{"formula": "In2Te5(II)", "sg": "C2/c", "xc": "r2SCAN+rVV10", "density [g/cm³]": 5.89, "energy above competing phases [meV/atom]": -6, "cohesive energy [eV/atom]": 2.85}
{"formula": "Mg7Si8O22(O2)", "sg": "C2/m", "xc": "r2SCAN", "formation energy [eV/atom]": -2.94}
{"formula": "Sc8CN3", "sg": "R-3m", "xc": "r2SCAN+rVV10", "calculated band gap [eV]": 0.00}
{"formula": "HoCoNi", "sg": "Imma", "xc": "r2SCAN", "remark": "4f moments left out", "largest atomic moment [μB]": 1.52, "magnetisation [T]": 0.00, "size of the spin polarisation at Fermi level [%]": 0.00, "lead of parallel spins over the best other order [meV per magnetic atom]": -9}
{"formula": "HfCoGe", "sg": "Pnma", "xc": "r2SCAN", "shear modulus [GPa]": 78, "Young's modulus [GPa]": 202}
{"formula": "Co6Ge2B", "sg": "Amm2", "xc": "r2SCAN", "magnetic moment [μB/atom]": 0.00}
{"formula": "SnSe3", "sg": "P21/m", "xc": "HSE06", "calculated band gap [eV]": 0.28}
{"formula": "MnCo", "sg": "P4/mmm", "case": "(101)-oriented surface, slab: large", "xc": "RPBE", "adsorption energy of N by RPBE [eV]": -1.03, "adsorption energy of O by RPBE [eV]": -0.92, "adsorption energy of N less that of O by RPBE [eV]": -0.112}
{"formula": "SrPtSi3", "sg": "I4mm", "xc": "r2SCAN", "mean linear thermal expansion at 300 K in the full quasi-harmonic approximation by r2SCAN [10⁻⁶/K]": 11.9, "share of the positive part of the expansion at 300 K that modes with a negative Grüneisen parameter cancel, by r2SCAN [%]": 0.00, "lowest thermal expansion in any direction at 300 K by r2SCAN [10⁻⁶/K]": 8.2, "highest thermal expansion in any direction at 300 K by r2SCAN [10⁻⁶/K]": 12.8}
{"formula": "CdAl4As4S", "sg": "R3m", "xc": "r2SCAN", "electronic permittivity by r2SCAN": 7.64}
{"formula": "Fe2BeSi", "sg": "Fm-3m", "case": "spin polarisation off", "xc": "r2SCAN", "volume [Å³/atom]": 9.5}
{"formula": "Ta2ZnGa5", "sg": "P-4m2", "xc": "r2SCAN", "magnetic moment [μB/atom]": 0.00}
{"formula": "zinc-blende ZnSe", "sg": "F-43m", "case": "interstitial Li", "xc": "the study of a defect (r2SCAN, against HSE06's band edges)", "defect's formation energy in mid-gap, under the growth that favours it [eV]": 0.35, "interstitial's formation energy in mid-gap, from its element [eV]": -0.94}
{"formula": "YWN2", "sg": "P-1", "xc": "HSE06", "calculated least direct gap [eV]": 0.91}
{"formula": "TiTaN", "sg": "P4/nmm", "case": "(001)-oriented surface", "xc": "r2SCAN", "remark": "on (001), with the saddle 0.07 eV below the gas", "barrier to splitting gaseous H2O in r2SCAN [eV]": 0.00}
{"formula": "TaNbO2N2", "sg": "C2/m", "xc": "HSE06", "calculated band gap [eV]": 3.06}
{"formula": "Pr2Pd2Ag", "sg": "P4/mbm", "xc": "r2SCAN", "remark": "4f moments left out", "magnetic moment [μB/atom]": 0.00}
{"formula": "CeB6", "sg": "Pm-3m", "experiment": "density 4.8 g/cm³ (nominal MB6, borothermal reduction, pycnometry)", "xc": "r2SCAN", "density [g/cm³]": 4.84, "energy above competing phases [meV/atom]": -69, "cohesive energy [eV/atom]": 6.46, "states at Fermi level [per eV per atom]": 0.34}
{"formula": "Sc5Te2", "sg": "Cmcm", "case": "(110)-oriented surface", "xc": "r2SCAN+rVV10", "surface energy [J/m2]": 1.07}
{"formula": "Sc3PtCu2", "sg": "P-3m1", "xc": "r2SCAN", "volume [Å³/atom]": 17.2}
{"formula": "petedunnite (CaZnSi2O6)", "sg": "C2/c", "experiment": "volume 11.18 Å³/atom (diffraction)", "xc": "r2SCAN", "volume [Å³/atom]": 11.1}
{"formula": "BaInBi", "sg": "Pnma", "xc": "r2SCAN+rVV10", "volume [Å³/atom]": 37.6}
{"formula": "Si3P4", "sg": "I-42m", "xc": "r2SCAN", "density [g/cm³]": 2.59, "energy above competing phases [meV/atom]": 21, "cohesive energy [eV/atom]": 4.09}
{"formula": "Bi2Te2O5(TeO3)2", "sg": "P21/c", "case": "(001) surface", "xc": "r2SCAN", "surface energy [J/m2]": 0.24}
{"formula": "L21 ScAu2In", "case": "(110)-oriented surface", "xc": "r2SCAN+rVV10", "work function [eV]": 4.28}
{"formula": "Bi2InO6", "sg": "P321", "xc": "r2SCAN", "magnetic moment [μB/atom]": 0.00}
{"formula": "YPd2Cu2Ag", "sg": "Imm2", "case": "(110)-oriented surface", "xc": "r2SCAN", "surface energy [J/m2]": 1.52}
{"formula": "Mg4VO5", "sg": "C2/m", "xc": "HSE06", "calculated band gap [eV]": 3.32}
{"formula": "ThZn12", "sg": "I4/mmm", "xc": "r2SCAN", "formation energy [eV/atom]": -0.19}
{"formula": "Ag2HgSnTe3S", "sg": "Cm", "case": "Hg-site vacancy (V_Hg)", "xc": "the study of a defect in DD-RSH-CAM (with r2SCAN+rVV10's lattice and size correction)", "defect's acceptor level by DD-RSH-CAM, above the valence-band top [eV]": 0.35, "defect's deepest level by DD-RSH-CAM, from the nearer band edge [eV]": 0.35}
{"formula": "Ba2MnTe3", "sg": "Pnma", "xc": "HSE06", "calculated band gap [eV]": 2.06}
{"formula": "Ba4Ir2O9", "sg": "P-3m1", "case": "neutral O-site vacancy (V_O), O-rich", "xc": "r2SCAN", "formation energy [eV]": 2.29}